DFT results

Task: estimate the PBEsol result for Al<sub>3</sub>Cu (space group Pm-3m, no. 221).
Answer: calculated density 4.066 g/cm3, average nearest-neighbor distance ⟨d<sub>NN</sub>⟩ 2.753 angstrom, a 3.893 angstrom, average distance between Cu and its 12 nearest neighbours 2.753 angstrom and average distance between Al and its 12 nearest neighbours 2.753 angstrom

Task: estimate the PBEsol result for LuBi<sub>2</sub>O<sub>4</sub>Br (space group P4/mmm, no. 123) (same cell size and shape as LuBi<sub>2</sub>O<sub>4</sub>Cl).
Answer: average nearest-neighbor distance ⟨d<sub>NN</sub>⟩ 2.370 angstrom and average Br-site bond length (20 nearest neighbors) 3.546 angstrom

Task: estimate the PBEsol result for MgGeSe<sub>3</sub> (space group R-3, no. 148) (remark: without LO-TO splitting).
Answer: highest-frequency Γ mode without LO–TO splitting 262 1/cm

In experiments on unstrained WC (P-6m2), the volume is 10.38 Å³/atom (300 K, diffraction).
Task: estimate the PBE result for δ-WC (-2.4% axial strain in the [0001] direction).
Answer: average volume per atom 10 Å³ per atom

Q: What does WC give for SnH<sub>2</sub> (space group I4/mmm, no. 139)?
A: The average DOS within approximately ±0.2 eV of the Fermi level is 0.222 states/eV per atom and the mean Fermi speed is 10.77 10⁵ m/s.

Q: What does PBE give for In<sub>2</sub>PSb (space group R3m, no. 160)?
A: The average DOS within approximately ±0.2 eV of the Fermi level is 0.054 states/eV per atom.

Task: estimate the PBEsol result for MgZnTe<sub>2</sub> (space group P3m1, no. 156).
Answer: bulk modulus K 42 GPa

Q: What does PBEsol give for BaCO<sub>3</sub> (space group R3m, no. 160) (+3% axial strain in the [0001] direction)?
A: The shear sound speed (polycrystalline) is 2.338 km s⁻¹ and the Θ<sub>D</sub> (elastic) is 314.9 K.

As measured, CsCl (Pm-3m) has a highest zone-centre phonon of 101 cm⁻¹ (film, far-infrared transmission).
Task: estimate the PBE result for rock-salt CsCl (remark: without LO-TO splitting).
Answer: highest-frequency Γ mode without LO–TO splitting 87 1/cm

Measurements on Ti (P63/mmc) find a volume of 17.64 Å³/atom (diffraction).
Q: What does LAK give for Ti (space group Fm-3m, no. 225)?
A: The average volume per atom is 18 Å³ per atom.

Q: What does r2SCAN give for NaLi2Bi (space group Fm-3m)?
A: The average volume per atom is 21 Å³ per atom.

Q: What does PBEsol give for AlB2-type TiB<sub>2</sub> (-1.2% axial strain in the [1-100] direction)?
A: The lowest zone-centre optic mode frequency (negative when imaginary) is 523.0 1/cm, the e-ph coupling constant is 0.109 and the electron mean free path at 300 K is 41.96 nm.